Calculations on Re3Se4Br [P21/c] with HSE06 yield a theoretical energy gap of 2.1 eV.

With r²SCAN, we obtain for Y15FeO16(O2)8(010) surface [Cm] an E_surf of 1.3 J m-2.

Calculations on the (11-3) surface of Sr2LaBiO6 [P21/c] with r²SCAN+rVV10 yield an E_surf of 1.1 J m-2.

Experiment gives Na2Ti2O5 (orthorhombic) a formation enthalpy of -2539.7 kJ/mol, or -2.9247 eV/atom (298.15 K). Calculations on Na2Ti2O5 [C2/m] with r²SCAN yield a formation enthalpy of -2.9 eV/atom.

With r²SCAN, we obtain for Pr2Mo2C3 [P21/c] a formation enthalpy of -0.3 eV/atom.

Calculations on Cu2HgSnTe2S2(11-1) surface [C2] with r²SCAN yield an E_surf of 0.3 J m-2.

Calculations on Pd4B(24-1) surface [C2/c] with r²SCAN yield a work function Φ of 5.0 eV.

With r²SCAN, we obtain for Zr2PtAl3(11-23) surface [R-3m] a work function Φ of 4.1 eV.

With r²SCAN, we obtain for PtAg40Au15 [P1] a rigidity modulus of 30 GPa and a Young's modulus E of 83 GPa.

Calculations on alpha-Sn with r²SCAN+rVV10 yield a magnetization M of 0.0 μB per atom.

With r²SCAN+rVV10, we obtain for RhBiSb [P21/c] a formation enthalpy of -0.4 eV/atom.

In experiments on LaNi5 (P6/mmm), the volume is 14.46 Å³/atom (diffraction). Calculations on CaCu5-type LaNi5 with r²SCAN yield an average volume per atom of 14 Å^3/atom.